Simulation summary

tetragonal Ga2TeSe2 (103) surface (No. 109) | r2SCAN+rVV10 | surface energy per unit area 0.64 J/m2
monoclinic IrFeCa2O6 (111) surface (No. 14) | r2SCAN | surface energy per unit area 1.27 J/m2
AgCrO4 (P-1), temperature: 300 | HSE06 | four-phonon scattering rate normalized to the total rate for heat-carrying phonons at 300 K (BTE at the HSE06 level) 48.3 % | phonon mean free path at 50% cumulative lattice thermal conductivity at 300 K (BTE, HSE06) 3.4 nm
triclinic copper metavanadate (No. 2) | r2SCAN+U, with HSE06's ε∞ | frequency of the highest optical mode at the Γ point (LO–TO splitting included) 1018 cm⁻¹ | largest principal refractive index 2.18
AgMg2InTe4 (I-42m) | a model fitted to full electron-phonon transport (PBEsol, on bands fitted to HSE06's, with spin-orbit coupling) | highest direction-averaged electron power factor (PF), modelled by a fit to full matrix elements 7.6 μW/(cm K²)
ScCuGe (P-62m) | r2SCAN, for the best-conducting or the mean polarisation (remark: above a zero of ε1 at 0.49 eV that is too damped to count) | lowest plasmon energy ħω_p (highest-conductivity or averaged polarization) 15.97 eV
triclinic V4La11O26 (No. 2) | HSE06 | calculated min. direct gap 0.18 eV
tetragonal Cu2As (No. 129) | r2SCAN+rVV10 | ΔEf 0.00 eV/atom
tetragonal Ir2Ti2Pr (No. 139) | r2SCAN | ρ 10.42 g/cm3 | energy relative to the most stable decomposition products -73 meV per atom | density of states at the Fermi level 0.97 per eV per atom
hexagonal In3Tm10Sb3 (No. 189) | r2SCAN+rVV10, for the best-conducting or the mean polarisation (remark: above a zero of ε1 at 0.39 eV that is too damped to count) | lowest plasmon energy ħω_p (highest-conductivity or averaged polarization) 13.97 eV
orthorhombic In4IrSr (No. 51) | the Boltzmann equation for a metal (on r2SCAN's electron-phonon coupling, with PBEsol's spin-orbit correction) | electron MFP at 300 K (r²SCAN, incl. SOC correction if any) 13.1 nm | phonon-limited electrical resistivity at 300 K (r2SCAN, including any spin-orbit correction) 27.26 μΩ-cm | electrical resistivity of a square nanowire 8 nm wide at 300 K (r2SCAN, with any SOC correction) 32.5 μΩ-cm | Drude relaxation time at 300 K (r2SCAN, with any spin-orbit correction) 17.8 fs | resistivity anisotropy ρ_max/ρ_min 2.80 | smallest principal value of the phonon-limited resistivity tensor at 300 K 16.86 μΩ-cm
orthorhombic V2TiO4 (201) surface (No. 65) | r2SCAN+rVV10 | surface energy per unit area 1.29 J/m2
orthorhombic Sc2TeS2 (No. 71), temperature: 300 | HSE06 | largest eigenvalue of the κl tensor at 300 K (HSE06 + BTE) 7.12 W/(m·K) | directionally averaged lattice thermal conductivity κL of the isotopically pure crystal at 300 K from the HSE06 phonon BTE 6.27 W/(m·K) | four-phonon scattering rate normalized to the total rate for heat-carrying phonons at 300 K (BTE at the HSE06 level) 21.3 % | phonon mean free path at 50% cumulative lattice thermal conductivity at 300 K (BTE, HSE06) 24.9 nm | HSE06 lattice thermal conductivity in the a direction at 300 K from the phonon BTE 6.70 W/(m·K) | BTE-calculated LTC along the b axis at 300 K using HSE06 7.12 W/(m·K)
rhombohedral In3S2 (No. 166) | r2SCAN+rVV10 | calculated band-gap energy 0.00 eV
trigonal Al2YSi2 (No. 164) | time-dependent r2SCAN | main EELS peak energy (TDDFT) 15.8 eV
tetragonal Ga4GeSb2Te (No. 82) | r2SCAN+rVV10 | ρ 5.50 g/cm3 | energy relative to the most stable decomposition products 5 meV per atom | cohesive energy per atom 3.25 eV/atom
orthorhombic La4O4Se2S (No. 38), temperature: 300 | HSE06 | largest eigenvalue of the κl tensor at 300 K (HSE06 + BTE) 5.19 W/(m·K) | directionally averaged lattice thermal conductivity κL of the isotopically pure crystal at 300 K from the HSE06 phonon BTE 3.72 W/(m·K) | four-phonon scattering rate normalized to the total rate for heat-carrying phonons at 300 K (BTE at the HSE06 level) 7.2 % | phonon mean free path at 50% cumulative lattice thermal conductivity at 300 K (BTE, HSE06) 12.1 nm | HSE06 lattice thermal conductivity in the a direction at 300 K from the phonon BTE 3.87 W/(m·K) | BTE-calculated LTC along the b axis at 300 K using HSE06 5.19 W/(m·K)
orthorhombic InBiBa2S5 (No. 36) | strained cells' levels (r2SCAN, without spin-orbit coupling) | electron DP constant 3.9 eV
BaFeF4 (Cmc21) | r2SCAN+rVV10 | maximum longitudinal piezoelectric coefficient d33 3.05 pC/N | largest e33 over all crystal orientations 0.19 C/m2 | maximum e31,f 0.41 C/m2 | hydrostatic piezoelectric coefficient dh 4.3 pC/N | minimum principal piezoelectric strain coefficient for a field along the polar axis -2.5 pC/N | maximum shear-mode piezoelectric charge coefficient 14.1 pC/N
trigonal Ta4Sr5O15 (No. 164) | r2SCAN | calculated min. direct gap 3.60 eV; vs measured: band gap = 4.75 eV (hexagonal, powder)
CoTi2O5 (Cmcm) | PBEsol | bulk elastic modulus 184 GPa
tetragonal V5Cs2O13 (No. 107) | r2SCAN+U | atomic volume 17.9 Å³/atom
rhombohedral In2Mg3Se6 (No. 146) | r2SCAN+rVV10 | lattice thermal conductivity along the a axis at 300 K from the Boltzmann transport equation with r2SCAN 3.21 W/(m·K) | lattice contribution to the thermal conductivity along b at 300 K (Boltzmann transport, r2SCAN meta-GGA) 3.21 W/(m·K) | κL,c(300 K) from DFT (r2SCAN) + phonon BTE 3.88 W/(m·K) | phonon MFP at 50% of cumulative κL at 300 K from the Boltzmann transport equation with r2SCAN 80.7 nm | κL (avg., isotopically pure, 300 K, r2SCAN-BTE) 3.48 W/(m·K) | relative weight of four-phonon processes in the scattering of heat-conducting phonons at 300 K (r2SCAN Boltzmann transport) 9.5 %
cubic In5NaS8 (No. 216) | r2SCAN+rVV10 | calculated min. direct gap 1.00 eV; vs measured: In5NaS8 (alloy, Fd-3m): band gap = 2.4 eV (optical gap)